First-principles data

We ran MN15 on Cd2ZnSeTe2 (I-4m2) and found that its calculated largest energy gap near the Fermi level is 2.342 eV and its calculated occupied-unoccupied gap is 2.342 eV. When a neutral S vacancy (next to 1 Cd and 5 Pb) in Pb6CdSnS8 (P2/m) (32-atom cell) is calculated with HISS, the calculated largest energy gap near the Fermi level is 0.476 eV and the calculated occupied-unoccupied gap is 0.476 eV. We ran HSE06 on FeRbSe2 (#15) and found that its calculated largest energy gap near the Fermi level is 2.113 eV, its calculated occupied-unoccupied gap is 2.113 eV and its largest local spin magnetic moment μ_spin is 3.695 μB. Measurements on it find an ordered moment of 2.66 μB (for Fe, moment perpendicular to chain). When Tl3AsSe3 (#160) is calculated with HSE06@PBE, the calculated largest energy gap near the Fermi level is 1.202 eV and the calculated occupied-unoccupied gap is 1.202 eV. Experimentally, it has a band gap of 1.3 eV. When ScSbNi2O6 (#146) is calculated with DD-RSH-CAM, the calculated largest energy gap near the Fermi level is 5.271 eV, the calculated occupied-unoccupied gap is 5.271 eV and the largest local spin magnetic moment μ_spin is 1.811 μB. In the lab, it shows an ordered moment of 1.72 μB (for Ni, 4 K, neutron powder diffraction). We ran PBEsol on a neutral Zn-on-Cd antisite defect in Zn3Cd2SSe4 (#5) (40-atom cell) and found that its calculated largest energy gap near the Fermi level is 0.979 eV and its calculated occupied-unoccupied gap is 0.979 eV. When ordered ZnS0.5Se0.5 (#26) is calculated with LDA, the calculated largest energy gap near the Fermi level is 1.266 eV and the calculated occupied-unoccupied gap is 1.266 eV. When LiHZnCO4 (#31) is calculated with HSE06, the calculated largest energy gap near the Fermi level is 5.819 eV and the calculated occupied-unoccupied gap is 5.819 eV. When a neutral As-on-Ga antisite defect (site 2 of 3) in Ga3P2As (#9) (36-atom cell) is calculated with r2SCAN, the calculated largest energy gap near the Fermi level is 0.538 eV and the calculated occupied-unoccupied gap is 0.502 eV. When Zn replacing Al (site 2 of 2) in AlIn2P3 (#6) (1 in 4) is calculated with vdW-DF-C09, the calculated largest energy gap near the Fermi level is 1.287 eV and the calculated occupied-unoccupied gap is 0.000 eV. When Sb replacing Cu in ilmenite-type VCuO3 (#148) (1 in 8) is calculated with HSE06 (remark: doubtful), the calculated largest energy gap near the Fermi level is 0.521 eV and the calculated occupied-unoccupied gap is 0.000 eV. We ran HISS on CuGeF6 (P-1) (remark: doubtful) and found that its calculated largest energy gap near the Fermi level is 6.037 eV. We ran SCAN0 on a neutral native Bi interstitial in BiRhBaO6 (#149) (27-atom cell) (remark: doubtful) and found that its calculated largest energy gap near the Fermi level is 1.700 eV and its calculated occupied-unoccupied gap is 1.700 eV. We ran TASK on Al2Ga4As5Sb (#1) and found that its calculated largest energy gap near the Fermi level is 1.397 eV and its calculated occupied-unoccupied gap is 1.397 eV. We ran HSE06 on Nb replacing Cu in AlCuTe2 (#122) (1 in 8) and found that its calculated largest energy gap near the Fermi level is 0.316 eV, its calculated occupied-unoccupied gap is 0.287 eV, its net μ_spin per cell is 4 μB and its largest local spin magnetic moment μ_spin is 2.197 μB. When undoped AlCuTe2 (I-42d) is measured, the band gap is 2.06 eV. When Bi substituting for Hf (site 1 of 3) in Hf3SnO8 (P2) (1 in 6) is calculated with r2SCANh, the calculated largest energy gap near the Fermi level is 2.496 eV, the calculated occupied-unoccupied gap is 0.749 eV, the net μ_spin per cell is 1 μB and the largest local spin magnetic moment μ_spin is 0.165 μB.